DFT results

1. Zr2CSi in R-3m, under 2 GPa: LAK average DOS within approximately ±0.2 eV of the Fermi level 0.323 states/eV per atom
2. GdCu3S3 in R-3: PBE+U volume per atom 18 Å³/atom
3. 4H-SiC, under biaxial strain of +0.5% in the (0001) plane: GGA-PBEsol volume per atom 10 Å³/atom; vs lab value: unstrained SiC (R3m): volume = 10.33 Å³/atom (diffraction)
4. Al3CuAg in Cm, [100] axis strained uniaxially by +0.8%: GGA-PBEsol volume per atom 15 Å³/atom
5. anti-K2NiF4-type Ca4P2O, under biaxial strain of +1.5% in the (110) plane: HSE06@PBE calculated E_g 2.2 eV
6. MoSSe, 2D slab, uniaxial strain ε_xx = +3.6%, x ∥ shortest lattice vector: WC calculated lowest direct band-gap energy E_dir 1.426 eV
7. Ca2H3NO6 in P-62m: GGA-PBEsol (remark: doubtful: the cell is unstable against strain in DFT) polycrystalline Young's modulus (Hill) 73.15 GPa, polycrystalline Poisson's ratio ν (Hill average) 0.322
8. NbLu3O7 in Cmcm: MACE-MPA-0+D3(BJ) (machine-learned potential) volume per atom 12 Å³/atom
9. cubic perovskite TiPbO3, optimization started from an orthorhombic Pmmm cell: GGA-PBEsol lowest optical-branch frequency at the BZ center (negative for an imaginary mode) -147.0 cm-1, average electronic part of the relative permittivity 8.635; vs lab value: TiPbO3 (P4mm): electronic permittivity = 7 (300 K)
10. In3Sc4YN8 in Pm: MACE-MPA-0 (machine-learned potential) G_VRH 107.8 GPa, polycrystalline Young's modulus (Hill) 266.8 GPa, polycrystalline Poisson's ratio ν (Hill average) 0.237, isotropic aggregate V_P 7.191 km/s, transverse acoustic velocity v_T in polycrystalline form 4.220 km/s, Debye temperature Θ_D from the average sound velocity 601.2 K
11. ordered W0.5Mo0.5N in Pmm2, under biaxial strain of -3% in the (100) plane: MACE-MPA-0 (machine-learned potential) strain-induced change in total energy 48.62 meV/atom, avg. in-plane stress (+ = tension) -27.34 GPa
12. Mo2TiWTe8 in Pmm2, [100] axis strained uniaxially by -1.5%: rev-vdW-DF2 largest Ti–ligand distance in the first coordination shell 2.794 Å, ⟨ε_⊥⟩ 0.532 %